DFT results

When trigonal Ta₂MnS₄ (P3̄m1, No. 164) is calculated with r²SCAN+rVV10, the volume is 17.1 Å³/atom. When monoclinic Al₂Ga₂Mn₃ (C2/m, No. 12) is calculated with r2SCAN, the volume is 14.1 Å³/atom. We ran r2SCAN on tetragonal SnPd₅Te₂ (I4/mmm, No. 139) and found that its volume is 20.4 Å³/atom. We ran PBEsol on orthorhombic TaSc₃N₄ (Cmmm, No. 65) and found that its volume is 10.8 Å³/atom. When monoclinic Ge₂SiAs₃ (C2/m, No. 12) is calculated with r²SCAN+rVV10, the volume is 23.4 Å³/atom. When hexagonal Ga₃MgSc₅ (P6₃/mcm, No. 193) is calculated with r2SCAN, the volume is 20.0 Å³/atom. Experimentally, NaYSe2O6 (Pna21) has a volume of 14.68 Å³/atom (diffraction). When orthorhombic NaYSe₂O₆ (Pna2₁, No. 33) is calculated with r2SCAN, the volume is 14.7 Å³/atom. When orthorhombic Cd₉Ru₄La₁₁ (Cmmm, No. 65) is calculated with r2SCAN, the volume is 27.2 Å³/atom. When orthorhombic Bi₂RhBa (Cmcm, No. 63) is calculated with r2SCAN, the volume is 30.2 Å³/atom. We ran PBEsol on orthorhombic CrHfB₄ (Cmmm, No. 65) and found that its volume is 8.7 Å³/atom. We ran r2SCAN on monoclinic CuNi₉Ta₂ (C2/m, No. 12) and found that its volume is 11.6 Å³/atom. When Nb5W3 (Im-3m) is calculated with r2SCAN, the volume is 17.1 Å³/atom.